Calculated properties

HSE run on tetragonal SrLaAlO4 [I4mm] finished: average volume per atom = 12.6 Å^3/atom
r²SCAN run on monoclinic Na5P3O10 [C2/c] finished: average volume per atom = 12.8 Å^3/atom; vs experimental value: volume 13.08 Å³/atom (diffraction)
r²SCANh run on Y8HfTi3Sn4O28 [P2/m] finished: average volume per atom = 12.3 Å^3/atom
r²SCAN+rVV10 run on trigonal AgNb2Se4 [P3m1] finished: average volume per atom = 21.3 Å^3/atom
HSE06+D3 run on NbSe7F48 [R-3] finished: average volume per atom = 14.9 Å^3/atom
r²SCAN+rVV10 run on CdIn4Sb4S [Imm2] finished: average volume per atom = 32.6 Å^3/atom
HSE run on Sc3IrO6 [R-3] finished: average volume per atom = 11.7 Å^3/atom
r²SCAN run on orthorhombic ZrMnNi [Amm2] finished: average volume per atom = 15.2 Å^3/atom
HSE run on Ba2Ag2HfSe5 [C2/m] finished: average volume per atom = 27.0 Å^3/atom
r²SCAN+rVV10 run on monoclinic Al5Sb3Te3 [Cm] finished: average volume per atom = 30.2 Å^3/atom
GGA-PBEsol run on Heusler Au2ZrIn [Fm-3m] finished: average volume per atom = 18.9 Å^3/atom; vs experimental value: volume 19.05 Å³/atom (diffraction)
DFT-LDA run on monoclinic HfTe3 [P21/m] finished: average volume per atom = 27.1 Å^3/atom
GGA-PBEsol run on D03 Ta3W [Fm-3m] finished: average volume per atom = 17.0 Å^3/atom
r²SCAN+rVV10 run on InTe2Se [P21/m] finished: average volume per atom = 29.9 Å^3/atom
r²SCAN+rVV10 run on hexagonal CaTl2 [P63/mmc] finished: average volume per atom = 28.2 Å^3/atom
r²SCAN run on rhombohedral Y4HfN5 [R-3m] finished: average volume per atom = 13.9 Å^3/atom
r²SCAN run on cubic SmHO [F-43m] finished: average volume per atom = 13.4 Å^3/atom
r²SCAN run on tetragonal La2Zn3Ga5 [P-4m2] finished: average volume per atom = 19.6 Å^3/atom
r²SCAN+rVV10 run on Cu16Cd7Sn8WTe16S16 [Cm] finished: average volume per atom = 25.0 Å^3/atom
GGA-PBEsol run on tetragonal TaPd [P4/nmm] finished: average volume per atom = 16.1 Å^3/atom
HSE06+D3 run on orthorhombic AgCd2AlSe4 [Pmn21] finished: average volume per atom = 25.7 Å^3/atom
r²SCAN run on Cd2TiO4 [Pbam] finished: average volume per atom = 11.9 Å^3/atom
r²SCAN run on tetragonal TiAl3 [I4/mmm] finished: average volume per atom = 15.6 Å^3/atom
r²SCAN+U run on Rb2KFeF6 [Fm-3m] finished: average volume per atom = 17.5 Å^3/atom; vs experimental value: volume 17.44 Å³/atom (293 K, diffraction)